formula  symmetry  method  result  measured
GaSiAsS  R3m  HSE06+D3  calculated minimum direct band gap 2.19 eV; calculated band-gap energy (incl. SOC) 1.42 eV; mass density 3.99 g/cc; E_compound − E_competing phases 86 meV atom⁻¹  -
monoclinic BaSrC3  Cm  HSE06  calculated minimum direct band gap 0.99 eV; calculated band-gap energy (incl. SOC) 1.00 eV  -
CsGaSb4  Pnma  HSE06  calculated minimum direct band gap 0.88 eV; calculated band-gap energy (incl. SOC) 0.76 eV  -
Ba3PtO4  I4/mmm  HSE06  calculated minimum direct band gap 3.07 eV; calculated band-gap energy (incl. SOC) 2.89 eV  -
cubic Y3SbO6  I213  HSE06  calculated minimum direct band gap 3.53 eV; calculated band-gap energy (incl. SOC) 3.52 eV; mass density 5.33 g/cc; E_compound − E_competing phases 123 meV atom⁻¹  -
trigonal Si5C5H2  P3m1  HSE06  calculated minimum direct band gap 4.36 eV  -
rhombohedral CeTh3O8  R-3m  HSE06  calculated minimum direct band gap 3.56 eV  -
monoclinic Si3N4  C2/m  r2SCAN  calculated minimum direct band gap 3.93 eV  Si3N4 (Fd-3m): band gap 5.05 eV
orthorhombic NaLiSnTe2  Pnma  r2SCAN+rVV10  calculated minimum direct band gap 1.22 eV  -
rhombohedral SrCaHf2O6  R-3  HSE06  calculated minimum direct band gap 6.50 eV  -
beta-HgCrO4  -  HSE06  calculated minimum direct band gap 2.73 eV  -
rhombohedral NaGeO(OH)3  R-3  HSE06  calculated minimum direct band gap 6.05 eV  -
rhombohedral W4TeS7  R3m  HSE06  calculated minimum direct band gap 2.13 eV  -
rhombohedral KMg4P3  R-3m  HSE06  calculated minimum direct band gap 2.16 eV  -
orthorhombic InAlSb2  Pna21  HSE06  calculated minimum direct band gap 1.23 eV; calculated band-gap energy (incl. SOC) 0.98 eV  -
orthorhombic TlAuSe2  Cmcm  r2SCAN  calculated minimum direct band gap 0.57 eV  -
tetragonal Cu2B4O7  I41cd  r2SCAN+U  calculated minimum direct band gap 2.42 eV  -
monoclinic SrCa3CdO5  Cm  HSE06  calculated minimum direct band gap 4.42 eV  -
BeZnSi2As4  I-4  HSE06  calculated minimum direct band gap 1.76 eV  -
InGaO3 II  -  HSE06  calculated minimum direct band gap 3.51 eV; calculated band-gap energy (incl. SOC) 3.28 eV  InGaO3 (β-Ga2O3 type, C2/m): band gap 3.3 eV (approximate)
triclinic GdY2Sc2ZrO12  P1  HSE06  calculated minimum direct band gap 5.42 eV  -
orthorhombic Na2Al2Te3S  Cmcm  HSE06  calculated minimum direct band gap 2.59 eV; calculated band-gap energy (incl. SOC) 2.39 eV  -
orthorhombic CuSi2BN4  Pmn21  HSE06  calculated minimum direct band gap 4.49 eV; mass density 4.54 g/cc; E_compound − E_competing phases 211 meV atom⁻¹  -
tetragonal MgZn4O5  I-4  HSE06  calculated minimum direct band gap 2.91 eV; mass density 5.10 g/cc; E_compound − E_competing phases 29 meV atom⁻¹  Zn0.8Mg0.2O (alloy, Fm-3m): smallest direct gap 4.73 eV (film, abstract says band gap)